Compound & Space group & System & Theory & Volume [Å³/atom] & experiment \\
\hline
rhombohedral HfTaVC₂ & R3m & - & PBEsol & 12.2 & - \\
monoclinic LaCuO₂ & C2/m & - & MACE-MPA-0 (machine-learned potential) & 18.4 & LaCuO2 (R-3m): volume 18.10 Å³/atom (diffraction) \\
B2 RuAl & - & biaxial ε∥ = +1.6%, (001) plane & optB88-vdW & 13.8 & unstrained RuAl (Pm-3m): volume 13.39 Å³/atom (diffraction) \\
cubic CaF₂ & Fm3̄m & under uniaxial strain of +0.5% in the [001] direction & r²SCAN & 13.4 & unstrained CaF2 (Fm-3m): volume 13.59 Å³/atom (diffraction) \\
alpha-NiS & - & - & PBEsol & 12.7 & volume 13.60 Å³/atom (diffraction) \\
tetragonal Zn₂STe & P4̄m2 & - & PET-OMAD-S (machine-learned potential) & 23.4 & - \\
AuCd-type MoPt & - & biaxial ε∥ = +1.5%, (010) plane & LDA & 14.9 & - \\
wurtzite ZnO & P63mc & +2.25% biaxial strain in the (0001) plane & r²SCAN & 12.0 & unstrained ZnO (P63mc): volume 11.90 Å³/atom (293 K, diffraction) \\
fluorite-type BaF₂ & - & under uniaxial strain of +3% in the [110] direction & LDA & 18.6 & unstrained BaF2 (Fm-3m): volume 19.86 Å³/atom (diffraction) \\
tetragonal In₂GaN₃ & I4/mmm & - & rev-vdW-DF2 & 12.1 & - \\
ZnTe & F-43m & +0.5% biaxial strain in the (001) plane & PBEsol & 28.0 & unstrained ZnTe (F-43m): volume 28.22 Å³/atom (diffraction) \\
tetragonal ZrTaB₂ & P4/mmm & - & PBEsol & 12.9 & - \\
trigonal ZnSiN₂ & P3m1 & - & PBE+D3(BJ) & 10.5 & - \\
CuAu-ordered Ga₂PAs & - & biaxial ε∥ = -1%, (001) plane & PET-OMAD-S (machine-learned potential) & 21.1 & - \\
hexagonal PtPb & P6₃/mmc & - & PET-OMAD-S (machine-learned potential) & 22.0 & volume 21.49 Å³/atom (diffraction) \\
C15 Rh₂La & - & - & r²SCAN & 18.7 & volume 18.63 Å³/atom (diffraction) \\